Measurements on unstrained FeF2 (rutile, P42/mnm) find an ordered moment of 4.05 μB (powder, for Fe, neutron diffraction).
Q: What does PBE+D2 give for rutile-type FeF2 (+2% (001) biaxial strain)?
A: The largest spin moment on one atom is 3.334 μB.

Q: What does GGA-PBE give for Sc2InAlN4 (space group P2/m) (-3% biaxial strain in (010), no Poisson relaxation)?
A: The computed smallest direct gap is 1.436 eV.

Task: estimate the GGA-PBE result for ScSr2VO6 (space group P4/mmm) (under 6 GPa pressure).
Answer: change in volume -3.771 %

Task: estimate the rSCAN result for Sc2BiAlO6 (space group P-6m2).
Answer: computed smallest direct gap 2.296 eV